Computed values

Task: estimate the GGA-PBEsol result for Sc4AsSb2Bi (P2/m, #10).
Answer: mean atomic volume 23.6 Å^3/atom

Q: What does r²SCAN+D3(BJ) give for C10H9BrClNO2 (P21)?
A: The mean atomic volume is 10.5 Å^3/atom.
As measured, it has a volume of 10.69 Å³/atom (110 K, diffraction).

Q: What does r²SCAN+rVV10 give for TaTiNbW4Cr (Cm, #8)?
A: The mean atomic volume is 15.7 Å^3/atom.

Q: What does r²SCAN give for WCoRu3 (Cm, #8) (uniaxially strained by -0.5% along [001])?
A: The mean atomic volume is 13.4 Å^3/atom.

Task: estimate the r²SCAN result for TiNb15 (Pm-3m, #221) (+2.4% (110) biaxial strain).
Answer: mean atomic volume 18.1 Å^3/atom

Q: What does LDA give for CaOsFeP2 (I-4m2, #119)?
A: The mean atomic volume is 14.6 Å^3/atom.

Q: What does r²SCAN give for La5Pb4 (C2/m, #12)?
A: The mean atomic volume is 34.3 Å^3/atom.

Task: estimate the revTPSS result for Rb3SbBr6 (Fm-3m, #225).
Answer: mean atomic volume 44.3 Å^3/atom

Task: estimate the HSE result for RbYbSe2 (R-3m, #166) (remark: doubtful: two programs disagree under PBEsol).
Answer: mean atomic volume 29.6 Å^3/atom

Q: What does PET-OMat-S+D3(BJ) (machine-learned potential) give for ordered GaTe0.25Se0.75 (Cm, #8)?
A: The mean atomic volume is 26.0 Å^3/atom.

Task: estimate the MACE-MPA-0 (machine-learned potential) result for Ba2Au4Zn3Ga (P-4m2, #115) (+4.5% (001) biaxial strain).
Answer: mean atomic volume 24.4 Å^3/atom

Q: What does HSE12 give for CaLaCu2Si4 (Amm2, #38)?
A: The mean atomic volume is 18.2 Å^3/atom.

Task: estimate the WC result for YAgCuSn (F-43m).
Answer: mean atomic volume 19.2 Å^3/atom

Task: estimate the r²SCAN+rVV10 result for C4H5AsO4S (P-1, #2).
Answer: mean atomic volume 11.8 Å^3/atom

Q: What does HSE give for NbMoCr3C2 (Cm) (+2% uniaxial strain along [001])?
A: The mean atomic volume is 10.6 Å^3/atom.

Task: estimate the GGA-PBEsol result for NbMo2SiC4 (P3m1, #156) (10% unlike-species pairs, P3m1 ordering).
Answer: mean atomic volume 12.3 Å^3/atom

Task: estimate the r²SCAN result for ZrHf3Si3Ge (Pm).
Answer: mean atomic volume 17.3 Å^3/atom

Task: estimate the r²SCAN result for FrKNaSb (P-3m1, #164).
Answer: mean atomic volume 43.6 Å^3/atom

Task: estimate the HSE06+D3 result for TeAsI (P21/m, #11) (+2.4% (100) biaxial strain).
Answer: mean atomic volume 33.9 Å^3/atom

Task: estimate the r²SCAN result for KAlTe2 (C2/c, #15).
Answer: mean atomic volume 37.3 Å^3/atom

Q: What does MACE-MPA-0 (machine-learned potential) give for Ti7W6O30 (P3, #143)?
A: The mean atomic volume is 12.8 Å^3/atom.

Task: estimate the r²SCAN result for Ti2PtSiGe (I4/m, #87).
Answer: mean atomic volume 15.2 Å^3/atom

Q: What does r²SCAN give for L12 Fe3Pt (Pm-3m) (+1% biaxial strain in the (111) plane)?
A: The mean atomic volume is 13.0 Å^3/atom.
Experimentally, unstrained Fe3Pt (Pm-3m) has a volume of 14.49 Å³/atom (diffraction).

Task: estimate the GGA-PBEsol result for Rh4LiGaGe2 (P4/mmm, #123).
Answer: mean atomic volume 13.2 Å^3/atom

Task: estimate the r²SCAN result for NbMo5W3 (Imm2).
Answer: mean atomic volume 16.0 Å^3/atom

Q: What does GGA-PBEsol give for SrFeBi2O6 (R3, #146)?
A: The mean atomic volume is 14.5 Å^3/atom.

Q: What does EAM (force field) give for Cu3Ni (P63/mmc, #194)?
A: The mean atomic volume is 11.8 Å^3/atom.

Q: What does GGA-PBEsol give for Cd6Se4TeS (C222)?
A: The mean atomic volume is 28.5 Å^3/atom.

Q: What does HSE give for Mo3Mg (Pm-3n, #223)?
A: The mean atomic volume is 15.5 Å^3/atom.

Task: estimate the PET-MAD-S 1.6 (machine-learned potential) result for Sc2FeRu3C2P2 (Cm, #8) (-0.8% (100) biaxial strain).
Answer: mean atomic volume 13.1 Å^3/atom

Task: estimate the CHGNet 0.3.0 (machine-learned potential) result for Cr3Mo3Si2 (R-3, #148) (uniaxially strained by +2% along [1-100]).
Answer: mean atomic volume 13.5 Å^3/atom

Task: estimate the rev-vdW-DF2 result for Mg3Bi2S2Cl8 (C2/m, #12).
Answer: mean atomic volume 24.7 Å^3/atom